First-principles data

CdZn3S2Se2 (space group P3m1), -3.6% biaxial strain in the (0001) plane / GLLB-SC / conduction-band effective mass: 0.14 m_e
hollandite KIr4O8 (space group I4/m, no. 87), (001)-plane biaxial strain: -2% / PBE / average volume per atom: 12.2 Å³/atom; vs observed: unstrained KIr4O8 (I4/m): volume = 12.23 Å³/atom (110 K, diffraction)
monoclinic Ag1 Cu7 O4 (space group P2/m, no. 10), under biaxial strain of +1.5% in the (010) plane, other dimensions fixed / PBEsol / strain energy Es: 3.864 meV per atom / avg. in-plane stress (+ = tension): 3.290 GPa
tetragonal Ge2 Nb1 Sc1 Te2 (space group P4mm, no. 99) / r²SCAN / D(E) averaged from about 0.2 eV below to about 0.2 eV above EF: 0.306 states/eV per atom
hexagonal Co4 Ni1 Y1 (space group P-6m2, no. 187), strained +6.75% in shear between [11-20] and [0001] / SevenNet-0 (machine-learned potential) / strain energy Es: 10.76 meV per atom / stress in shear: 3.647 GPa
4H-SiC (space group P63mc), -1.6% biaxial strain in the (0001) plane / PBEsol+D3(BJ) / strain energy Es: 10.33 meV per atom / avg. in-plane stress (+ = tension): -10.39 GPa
rhombohedral O3 Sc1 Ti1 (space group R-3c, no. 167) / PBE / D(E) averaged from about 0.2 eV below to about 0.2 eV above EF: 0.419 states/eV per atom / spin polarization near EF: 81.94 % / largest on-site spin moment: 0.757 μB
VSiO4 (space group I41md) / r²SCAN (remark: doubtful) / directional harmonic mean hole mass ⟨1/mh*⟩⁻¹: 5.929 m_e
trigonal C3 Pb1 Si2 (space group P3m1, no. 156) / PBEsol / lattice parameter along the a axis: 3.282 Å / unit-cell parameter c: 8.171 Å / volumetric mass density: 6.521 g/cc / average nearest-neighbour interatomic distance: 1.926 Å
AgAlTe2 (space group I-42d), +1.5% uniaxial strain along [100] / HSE06 / theoretical lowest direct band-gap energy E_dir: 2.088 eV; vs observed: unstrained AgAlTe2 (I-42d): band gap = 2.27 eV
rhombohedral Ca1 Si8 Sr3 (space group R32, no. 155) / PBE / average volume per atom: 23.1 Å³/atom
monoclinic Co4 Hf1 Si4 Zr1 (space group C2/m, no. 12) / SevenNet-0 (machine-learned potential) / min. optical phonon freq. at Γ (imag. as negative): 77.12 1/cm
cubic Co7 Ge6 Ti4 (space group Im-3m, no. 229), under 8 GPa / PBEsol (remark: doubtful) / D(E) averaged from about 0.4 eV below to about 0.4 eV above EF: 0.583 states/eV per atom
rhombohedral Al1 Ga3 O6 (space group R-3, no. 148) / MACE-MPA-0 (machine-learned potential) / ΔEf: -2.28 eV/atom
CdZnSeTe (space group Pmm2) / GW (G0W0 from PBE) / theoretical lowest direct band-gap energy E_dir: 1.438 eV
hexagonal Mo3 S8 W1 (space group P-6m2, no. 187), under biaxial strain of +1% in the (0001) plane, other dimensions fixed / optB88-vdW (remark: doubtful) / conduction-band effective mass: 0.66 m_e
tetragonal C1 Mn2 Re1 Sn1 (space group P4/mmm, no. 123), (001)-plane biaxial strain: -0.5% / SCAN / total magnetic moment per atom: 1.01 μB/atom
orthorhombic Ti1 W1 (space group Cmmm, no. 65), (001)-plane biaxial strain: -1% / PBEsol / average volume per atom: 15.5 Å³/atom
monoclinic As2 Mo1 P2 W1 (space group Cm, no. 8), -1% strain applied along the [001] axis / PET-MAD-S 1.6 (machine-learned potential) / average volume per atom: 16.0 Å³/atom
rhombohedral Bi1 S1 Sb1 Te2 (space group R3m, no. 160) / PBE+D3(BJ) / lattice parameter along the a axis: 4.196 Å / unit-cell parameter c: 28.93 Å / volumetric mass density: 6.979 g/cc / average nearest-neighbour interatomic distance: 2.927 Å / min. Bi–1NN distance: 3.026 Å / longest Bi–neighbour distance in the first coordination sphere: 3.278 Å
cubic In2 O7 Sn2 (space group Fd-3m, no. 227) / rev-vdW-DF2 / directional harmonic mean hole mass ⟨1/mh*⟩⁻¹: 1.016 m_e
orthorhombic Ge1 Hg1 Na2 O4 (space group Pmm2, no. 25) / PBEsol (remark: without LO-TO splitting) / highest phonon wavenumber at q = 0 (without LO–TO splitting): 594 1/cm
orthorhombic C2 Nb1 Ta1 (space group Pmm2, no. 25) / PBEsol / ΔEf: -0.23 eV/atom
CrBr3, sheet, +1.5% biaxial strain in its plane / HSE06 / total magnetic moment per atom: 0.75 μB/atom